triclinic PtSi₂P₄ (space group P1, No. 1) / the learned potential PET-MAD, at its own relaxed structure and not DFT's / volume in a learned potential, at its own relaxed structure 18.15 Å³ per atom / formation energy in a learned potential, at its own relaxed structures -0.230 eV per atom / energy above rivals in a learned potential, at its own relaxed structures 209 meV per atom
orthorhombic TiSr₂SiO₆ (space group Pnma, No. 62) / the learned potential PET-MAD, at its own relaxed structure and not DFT's / volume in a learned potential, at its own relaxed structure 13.24 Å³ per atom / formation energy in a learned potential, at its own relaxed structures -3.280 eV per atom / energy above rivals in a learned potential, at its own relaxed structures 100 meV per atom
orthorhombic InCoP (space group Cmc2₁, No. 36) / the learned potential PET-OMATPES, at its own relaxed structure and not DFT's / volume in a learned potential, at its own relaxed structure 16.47 Å³ per atom / formation energy in a learned potential, at its own relaxed structures -0.270 eV per atom / energy above rivals in a learned potential, at its own relaxed structures 102 meV per atom
V5Ge3 (space group I4/mcm) / the learned potential PET-OMATPES, at its own relaxed structure and not DFT's / volume in a learned potential, at its own relaxed structure 13.84 Å³ per atom / formation energy in a learned potential, at its own relaxed structures -0.370 eV per atom / energy above rivals in a learned potential, at its own relaxed structures 53 meV per atom [observed: formation enthalpy -331.8 kJ/mol (tetragonal, 298 K); V5Ge3 (P63/mcm): volume 14.23 Å³/atom (diffraction)]
monoclinic P₆N₆Te (space group P2₁/c, No. 14) / the learned potential PET-MAD, at its own relaxed structure and not DFT's / volume in a learned potential, at its own relaxed structure 14.76 Å³ per atom / formation energy in a learned potential, at its own relaxed structures -0.123 eV per atom / energy above rivals in a learned potential, at its own relaxed structures 177 meV per atom
monoclinic RuSi₂ (space group P2₁/m, No. 11) / the learned potential PET-MAD, at its own relaxed structure and not DFT's / volume in a learned potential, at its own relaxed structure 14.62 Å³ per atom / formation energy in a learned potential, at its own relaxed structures -0.398 eV per atom / energy above rivals in a learned potential, at its own relaxed structures 153 meV per atom [observed: RuSi2 (phase not stated): formation enthalpy -16 kcal/mol, or -0.231 eV/atom (298 K)]
monoclinic AgRuCoScSr (space group Pm, No. 6) / the learned potential PET-OMATPES, at its own relaxed structure and not DFT's / volume in a learned potential, at its own relaxed structure 21.68 Å³ per atom / formation energy in a learned potential, at its own relaxed structures -0.242 eV per atom / energy above rivals in a learned potential, at its own relaxed structures 97 meV per atom
orthorhombic AuSi (space group Cmcm, No. 63) / the learned potential PET-MAD, at its own relaxed structure and not DFT's / volume in a learned potential, at its own relaxed structure 20.86 Å³ per atom / formation energy in a learned potential, at its own relaxed structures 0.074 eV per atom / energy above rivals in a learned potential, at its own relaxed structures 76 meV per atom
Mo9Ge7 (space group Cm) / the learned potential PET-MAD, at its own relaxed structure and not DFT's / volume in a learned potential, at its own relaxed structure 15.28 Å³ per atom / formation energy in a learned potential, at its own relaxed structures -0.009 eV per atom / energy above rivals in a learned potential, at its own relaxed structures 137 meV per atom
MgSc2TaS6 (space group R32) / the learned potential PET-MAD, at its own relaxed structure and not DFT's / volume in a learned potential, at its own relaxed structure 20.37 Å³ per atom / formation energy in a learned potential, at its own relaxed structures -1.716 eV per atom / energy above rivals in a learned potential, at its own relaxed structures 90 meV per atom
LaAl4Si3 (space group P-3m1) / the learned potential PET-MAD, at its own relaxed structure and not DFT's / volume in a learned potential, at its own relaxed structure 20.55 Å³ per atom / formation energy in a learned potential, at its own relaxed structures -0.189 eV per atom / energy above rivals in a learned potential, at its own relaxed structures 104 meV per atom
monoclinic Ga₂BaAs₂ (space group P2₁/c, No. 14) / the learned potential PET-MAD, at its own relaxed structure and not DFT's / volume in a learned potential, at its own relaxed structure 26.63 Å³ per atom / formation energy in a learned potential, at its own relaxed structures -0.770 eV per atom / energy above rivals in a learned potential, at its own relaxed structures 38 meV per atom
monoclinic ZrCuLaN₂ (space group P2₁/m, No. 11) / the learned potential PET-MAD, at its own relaxed structure and not DFT's / volume in a learned potential, at its own relaxed structure 14.40 Å³ per atom / formation energy in a learned potential, at its own relaxed structures -1.359 eV per atom / energy above rivals in a learned potential, at its own relaxed structures 72 meV per atom
Ca3Sc (space group Pbcm) / the learned potential PET-MAD, at its own relaxed structure and not DFT's / volume in a learned potential, at its own relaxed structure 38.52 Å³ per atom / formation energy in a learned potential, at its own relaxed structures 0.019 eV per atom / energy above rivals in a learned potential, at its own relaxed structures 19 meV per atom
Ta5Si6 (space group P1) / the learned potential PET-MAD, at its own relaxed structure and not DFT's / volume in a learned potential, at its own relaxed structure 15.54 Å³ per atom / formation energy in a learned potential, at its own relaxed structures -0.336 eV per atom / energy above rivals in a learned potential, at its own relaxed structures 210 meV per atom
hexagonal Ru₁₀Ti₃B₆ (space group P6̄2m, No. 189) / the learned potential PET-MAD, at its own relaxed structure and not DFT's / volume in a learned potential, at its own relaxed structure 11.70 Å³ per atom / formation energy in a learned potential, at its own relaxed structures -0.416 eV per atom / energy above rivals in a learned potential, at its own relaxed structures 138 meV per atom